Calculated properties

Within DFT-PBEsol, PtRu5Al6 [Cmmm] is found to have an electronic DOS in a window of about ±0.4 eV centered on the Fermi energy of 0.578 states/eV per atom. Within DFT-HSE06, TaW2Al6 [C222] (remark: doubtful: it includes the strain energy of another functional's geometry) is found to have an enthalpy of formation of -0.04 eV atom⁻¹. GaBN2 [Aem2] was studied in rev-vdW-DF2, where its average volume per atom equals 10.9 Å³/atom. Within PET-OMat-S (machine-learned potential), Ag₂CdSnSe₂Te₂ [C2] is found to have an incompressibility of 39 GPa. C3H9IPb [P21/m] was studied in DFT (LDA) (remark: doubtful), where its electron effective mass equals 0.71 m_e. Hf₂S₃Te [P3m1] (on the lattice of Pt2S3Te) was studied in rVV10, where its electronic DOS in a window of about ±0.2 eV centered on the Fermi energy equals 0.195 states/eV per atom, its Voigt–Reuss–Hill shear modulus equals 42.53 GPa, its E_VRH equals 112.5 GPa, its c11 equals 153.3 GPa, its c12 equals 57.11 GPa and its c13 equals 95.59 GPa. WZnSi₂ [I4̄m2] was studied in SevenNet-0 (machine-learned potential) (remark: doubtful: the cell is unstable against strain in DFT), where its c11 equals 199.9 GPa, its c12 equals 248.4 GPa, its c13 equals 164.3 GPa, its c33 equals 218.5 GPa and its c44 equals 35.81 GPa. Zr3CoPd2Ge3 [Amm2] (on the lattice of Ti3CoPd2Ge3) was studied in DFT-r2SCAN, where its mean distance to the closest neighbouring atom equals 2.477 Å and its average distance from the Zr site to its first coordination shell equals 2.978 Å. Within AM05, K₂Ga₂As₃ [P2₁/c] is found to have a reciprocal of the direction-averaged inverse hole effective mass of 0.379 m_e. CoAg2Ni6Cu6 [Fmm2] (at 2 GPa) was studied in DFT-r2SCAN, where its calculated energy band gap equals 0.00 eV. Within DFT-r2SCAN, Ru₃ZnSn₂ [P4/mmm] (at 9 GPa) is found to have a unit cell dimension a of 3.118 Å, a cell parameter along the c axis of 9.154 Å, a crystallographic density Dx of 11.31 g/cm3, a mean distance to the closest neighbouring atom of 2.663 Å and an average Sn-site bond length (8 nearest neighbors) of 2.708 Å. chalcopyrite CdGeP2 [I-42d] (+4.5% biaxial strain in the (001) plane) was studied in DFT-PBEsol, where its average volume per atom equals 22.8 Å³/atom. When unstrained CdGeP2 (I-42d) is measured, the volume is 22.15 Å³/atom (diffraction). Within DFT-r2SCAN, YNi₂Zn [Pmma] (+2.4% shear strain between [100] and [001]) is found to have a calculated energy band gap of 0.00 eV. Sn₃Ge₁₂C [P3m1] was studied in MACE-MPA-0 (machine-learned potential), where its wavenumber of the lowest-lying optical phonon at the Brillouin zone centre (negative if imaginary) equals 25.02 cm^-1. Ba2IrO6 [Fm-3m] (+3% biaxial strain in the (110) plane) was studied in DFT-HSE06, where its average volume per atom equals 15.7 Å³/atom. N-Nb₂O₅ [C2/m] (-3.6% biaxial strain in the (001) plane) was studied in DFT-r2SCAN (remark: doubtful: the cell isn't fully relaxed), where its calculated energy band gap equals 2.43 eV. When unstrained Nb2O5 (orthorhombic, Pbam) is measured, the band gap is 3.5 eV. Within LAK, RaCaScPO₆ [F4̄3m] is found to have an enthalpy of formation of -2.91 eV atom⁻¹. Hf₃Zr₃PtSb₂ [P6̄2m] (-1% biaxial strain in the (0001) plane) was studied in DFT-HSE06, where its calculated energy band gap equals 0.00 eV. TiZrCoSi2 [C2/m] was studied in MS-PBEl, where its electronic DOS in a window of about ±0.2 eV centered on the Fermi energy equals 0.701 states/eV per atom. Within MACE-MPA-0 (machine-learned potential), PbLa₂Nb₂O₉ [I4/mmm] is found to have an average volume per atom of 14.6 Å³/atom. BaPbNCl [Pmm2] (at 1.5 GPa) was studied in DFT-HSE06, where its electronic DOS in a window of about ±0.2 eV centered on the Fermi energy equals 0.175 states/eV per atom and its average electron speed at the Fermi level equals 3.373 10⁵ m/s. Mn₄C [Pm3̄m] was studied in DFT-PBEsol (remark: doubtful), where its electronic DOS in a window of about ±0.2 eV centered on the Fermi energy equals 0.791 states/eV per atom, its spin polarization near the Fermi level equals 47.60 %, its Voigt–Reuss–Hill shear modulus equals 167.6 GPa, its E_VRH equals 404.4 GPa, its c11 equals 542.9 GPa and its c12 equals 72.71 GPa. Within PET-OMat-S (machine-learned potential), Cu₃P [Pm3̄m] is found to have an average volume per atom of 20.7 Å³/atom. In the lab, Cu3P (P63cm) shows a volume of 12.48 Å³/atom (diffraction). Ca₂TeF₂ [P3̄m1] (-1.5% biaxial strain in the (11-20) plane) was studied in DFT-PBEsol, where its average volume per atom equals 20.0 Å³/atom.